Nb$_5$PtRu$_6$ [No. 12] was studied in r2SCAN, where its a equals 8.056 Å, its unit-cell edge length b equals 12.77 Å and its c-axis length equals 4.296 Å.
Within r2SCAN, a cobalt atom occupying a titanium lattice site in rutile (O$_2$Ti) (1 out of 16) is found to have an a of 4.599 Å, a c-axis length of 2.948 Å, a mean distance between the dopant and its 6 nearest neighbours of 1.953 Å and a relative change in volume per atom of -0.101 %.
Ga$_2$Rh$_3$V [No. 123] was studied in r2SCAN, where its a equals 2.856 Å and its c-axis length equals 9.926 Å.
A silver atom occupying a copper lattice site (next to 3 Co and 9 Cu) in CoCu$_3$Ni$_4$ [No. 156] (doped with 8.33% silver) was studied in PBEsol, where its a equals 2.480 Å, its c-axis length equals 16.40 Å, its mean distance between the dopant and its 12 nearest neighbours equals 2.546 Å and its relative change in volume per atom equals 1.749 %.
ordered MnCl$_{0.5}$I$_{2.5}$ [No. 38] was studied in r2SCAN+rVV10, where its a equals 6.563 Å, its unit-cell edge length b equals 11.97 Å, its c-axis length equals 6.749 Å, its density equals 4.883 g/cm^3, its avg. NN distance r$_{NN}$ equals 2.644 Å and its Cl–neighbour distance averaged over the 2 closest atoms equals 2.412 Å.
Within r2SCAN, a sheet of GeTiTe3 is found to have an a of 6.961 Å and a thickness excluding van der Waals radii of 3.601 Å.
Within r2SCAN, monoclinic HfO$_2$ [No. 14] is found to have an a of 5.114 Å, a unit-cell edge length b of 5.182 Å and a c-axis length of 5.295 Å. When it is measured, a = 5.117, b = 5.175, c = 5.291 Å (on the paper's own axes).
Pt$_2$RhRu$_3$ [No. 156] was studied in r2SCAN, where its a equals 2.718 Å and its c-axis length equals 13.30 Å.
Within r2SCAN, a phosphorus atom occupying a selenium lattice site (site 4 of 5) in ordered CdSe$_{0.875}$Te$_{0.125}$ [No. 6] (1 out of 14) is found to have an a of 7.168 Å, a unit-cell edge length b of 8.634 Å, a c-axis length of 7.588 Å, a mean distance between the dopant and its 4 nearest neighbours of 2.508 Å and a relative change in volume per atom of -0.850 %.
Within r2SCAN, Bi$_2$GeRh$_3$ [No. 36] is found to have an a of 11.70 Å, a unit-cell edge length b of 6.771 Å, a c-axis length of 5.757 Å, a density of 11.64 g/cm^3, an avg. NN distance r$_{NN}$ of 2.551 Å and a shortest interatomic contact of 2.450 Å.
Within HSE06, Nb$_4$O$_{15}$Sr$_5$ [No. 164] is found to have an a of 5.655 Å, a c-axis length of 11.50 Å, a density of 5.473 g/cm^3, an avg. NN distance r$_{NN}$ of 2.047 Å and a Nb–neighbour distance averaged over the 3 closest atoms of 1.879 Å. In the lab, Nb4O15Sr5 (phase not stated) shows a density of 5.49 g/cm³ (from XRD lattice parameters).
P substituting for S in a sheet of Ta2S (1 in 8) was studied in r2SCAN, where its a equals 3.317 Å, its thickness excluding van der Waals radii equals 6.952 Å, its mean distance between the dopant and its 5 nearest neighbours equals 2.575 Å and its areal strain based on area per atom equals 0.035 %.
Within r2SCAN, a bismuth atom occupying a niobium lattice site in CNNbTa [No. 166] (1 out of 8) is found to have an a of 3.175 Å, a c-axis length of 31.25 Å, a mean distance between the dopant and its 6 nearest neighbours of 2.365 Å and a relative change in volume per atom of 2.823 %.
A chlorine atom occupying a sulfur lattice site in MoSTe [No. 62] (1 out of 8) was studied in r2SCAN+D3(BJ), where its a equals 13.89 Å, its unit-cell edge length b equals 3.340 Å, its c-axis length equals 5.733 Å, its mean distance between the dopant and its 3 nearest neighbours equals 2.483 Å and its relative change in volume per atom equals -0.025 %.
La$_2$Rh$_3$Zn [No. 166] was studied in r2SCAN, where its a equals 5.731 Å and its c-axis length equals 11.97 Å.
Sb substituting for Ge in V4GeSe8 [F-43m] (1 in 4) was studied in r2SCAN, where its a equals 10.41 Å, its mean distance between the dopant and its 4 nearest neighbours equals 2.714 Å and its relative change in volume per atom equals 0.938 %.